Crystal, Symmetry, System, Functional, Remark, Result, expt.
TmPt3, Pm-3m, -, MS2, -, formation energy -1.07 eV/atom, "formation enthalpy = -364.4 kJ/mol, or -0.9442 eV/atom (powder, direct synthesis calorimetry)"
Tl₄Ta₂S₁₁, P1̄, -, AM05, -, computed least direct gap 1.47 eV, -
CaTa₄O₁₁, P6₃22, -, PBE+D3, -, electronic permittivity 5.14, -
rocksalt lead(II) selenide, Fm3̄m, -, r2SCAN0, "negative for an imaginary frequency, though too near zero to be told from a real one; without LO-TO splitting", highest zone-center phonon frequency -11 cm-1, "zone-centre TO phonon = 5.4 meV, or 43.6 cm⁻¹ (far-infrared reflection)"
Cs (cesium), Im3̄m, -, vdW-DF-cx, -, lattice constant a 6.034 Å, "a = 6.141 Å (cI2, 298 K)"
GdScS₃, Pnma, -, LDA, in its own antiferromagnetic order, net magnetic moment 0.00 μB/atom, -
rocksalt magnesium sulphide, -, -, PBE+D3, without LO-TO splitting, highest zone-center phonon frequency 253 cm-1, highest zone-centre phonon = 240 cm⁻¹ (infrared spectroscopy)
Li2WO4, R-3, -, "HSE06, corrected for spin-orbit coupling", -, computed least direct gap 6.91 eV, -
spinel zinc thiochromite, Fd3̄m, -, optB88-vdW, -, isotropic shear modulus 40.0 GPa; isotropic Young's modulus 104 GPa; isotropic Poisson's ratio 0.305; elastic constant C11 132 GPa; elastic constant C12 67.9 GPa; elastic constant C13 67.9 GPa, -
chalcopyrite cadmium silicon arsenide, -, on the r2SCAN structure, GGA-PBEsol, "on the structure from r²SCAN, of the electrons alone, at long wavelengths", refractive index 3.74; birefringence 0.0173, -
C49 zirconium disilicide, -, -, rVV10, -, formation energy -0.54 eV/atom, "formation enthalpy = -151 kJ/mol, or -0.522 eV/atom (C49, 298 K)"
Ca2MgSi2O7, P-421m, -, GGA-PBE, -, isotropic shear modulus 31.9 GPa; isotropic Young's modulus 85.0 GPa; isotropic Poisson's ratio 0.333; elastic constant C11 137 GPa; elastic constant C12 85.1 GPa; elastic constant C13 45.1 GPa, "C11 = 175 GPa (295 K, piezoelectric resonance), C13 = 66 GPa (295 K, piezoelectric resonance)"
CsGeB3O7, Pna21, -, HSEsol, -, lattice constant a 9.523 Å; lattice constant b 9.817 Å; lattice constant c 6.985 Å, "a = 9.542, b = 9.823, c = 7.009 Å (293 K, diffraction, on the paper's own axes)"
YAg₂, I4/mmm, -, vdW-DF2, -, volume 23.7 Å³/atom, -
Ni2Si, Pnma, -, GGA-PBEsol, -, isotropic shear modulus 70.5 GPa; isotropic Young's modulus 191 GPa; isotropic Poisson's ratio 0.355; elastic constant C11 269 GPa; elastic constant C12 164 GPa; elastic constant C13 159 GPa, Young's modulus = 160.88 GPa
L12 TaRh₃, -, -, GGA-PBEsol, -, formation energy -0.62 eV/atom, -
monoclinic cerium orthophosphate, -, -, PBE0, -, elastic constant C33 171 GPa; elastic constant C44 51.2 GPa; elastic constant C66 47.8 GPa, -
rutile ferrous fluoride, -, -, rVV10, -, elastic constant C33 169 GPa; elastic constant C44 32.1 GPa; elastic constant C66 73.5 GPa, C33 = 184 GPa (1.5 K)
hexagonal close-packed terbium metal, -, -, RPBE, -, lattice constant a 3.695 Å; lattice constant c 5.749 Å, "a = 3.601, c = 5.694 Å"
trirutile zinc antimonate, -, -, LDA, -, lattice constant a 4.641 Å; lattice constant c 9.260 Å, "a = 4.66, c = 9.24 Å (tetragonal)"
L12 PdAu3, Pm-3m, -, HSE, -, lattice constant a 4.063 Å, -
cubic strontium fluoride, Fm3̄m, -, HSE06+D3, -, electronic permittivity 2.11, "electronic permittivity = 2.08 (square of refractive index, labelled sodium D line)"
beta-barium orthotitanate, -, -, r2SCAN0, -, formation energy -3.32 eV/atom, formation enthalpy = -2243 kJ/mol
Cu2ZnSnS4, I-4, -, r²SCAN, -, lattice constant a 5.417 Å; lattice constant c 10.832 Å, a = 5.427 Å (tetragonal)
zirconium tin carbide MAX phase, P6₃/mmc, -, LAK, -, volume 18.7 Å³/atom, -
monoclinic Berthollet's salt, P2₁/m, -, r²SCAN, -, formation energy -0.80 eV/atom, "formation enthalpy = -93.5 kcal/mol (monoclinic, 298 K)"
spinel LiTi2O4, Fd-3m, -, vdW-DF-cx, -, net magnetic moment 0.00 μB/atom, -
orthorhombic zinc silicon nitride, Pna2₁, on the r2SCAN structure, HSE, -, computed least direct gap 5.17 eV, -
double perovskite cesium sodium iron chloride, -, -, vdW-DF3-opt2, -, spin moment of Fe 3.83 μB, "ordered moment = 3.4 μB (for Fe, 1.5 K, neutron powder diffraction)"
In₄Se₃ (tetraindium triselenide), Pnnm, -, GGA-PBE, -, lattice constant a 12.556 Å; lattice constant b 15.687 Å; lattice constant c 4.175 Å, "a = 15.287, b = 12.306, c = 4.08 Å (powder X-ray diffraction, on the paper's own axes)"
Mn₂ZnAs₂, P3̄m1, -, PBE+D3, in its own antiferromagnetic order, net magnetic moment 0.00 μB/atom, -
wolframite indium tantalate, -, -, HSE, -, formation energy -2.45 eV/atom, -